Computed values

chalcopyrite MgSiN2 | PW91 | cell volume per atom: 10.8 Å3/atom
GaIn2Se3 (space group C2/m) | DFT-LDA | cell volume per atom: 24.2 Å3/atom
ZrHfSi2O8 (space group I-4), -1% uniaxial strain along [001] | PET-MAD-S 1.6 (machine-learned potential) | cell volume per atom: 9.7 Å3/atom
ordered Hf0.5Zr0.5O2 (space group P-4m2) | GGA-PBEsol | cell volume per atom: 10.9 Å3/atom
NiPtGeSi (space group Pm) | GGA-PBE | cell volume per atom: 14.7 Å3/atom
Sc3InAlN5 (space group Cm) | PET-OMAD-S (machine-learned potential) | cell volume per atom: 10.9 Å3/atom
Ti3N2O3 (space group Cmc21) | MACE-MPA-0 (machine-learned potential) | cell volume per atom: 11.9 Å3/atom
ordered PbS0.5Se0.5 (space group Amm2) | DFT-LDA | cell volume per atom: 25.3 Å3/atom
double perovskite TaAlSr2O6 | AM05 | cell volume per atom: 11.8 Å3/atom
Ru3TaTi2 (space group P4/mmm) | DFT-LDA | cell volume per atom: 14.3 Å3/atom
beta-Hg3K2Ge2S8 | GGA-PBEsol | cell volume per atom: 25.8 Å3/atom; vs lab value: volume 25.76 Å³/atom (293 K, diffraction)
Ru3TiO8 (space group Immm), -0.8% biaxial strain in the (001) plane | GFN1-xTB (tight binding) | cell volume per atom: 10.1 Å3/atom